Simulation summary

compound; space group; system; observed; method; atomic volume [Å3/atom]
Au4Zn3; I4/mmm; -; -; DFT-r2SCAN; 16.3
solid hydrogen peroxide (HO); -; at 6 GPa; HO (P41212) at ambient pressure: volume 8.24 Å³/atom (diffraction); r2SCAN+D3(BJ); 6.4
Pb2SeTe; P4/nmm; -; -; SOGGA; 30.5
nickel germanide (NiGe); P213; -; NiGe (Pnma): volume 13.40 Å³/atom (diffraction); HSEsol; 12.3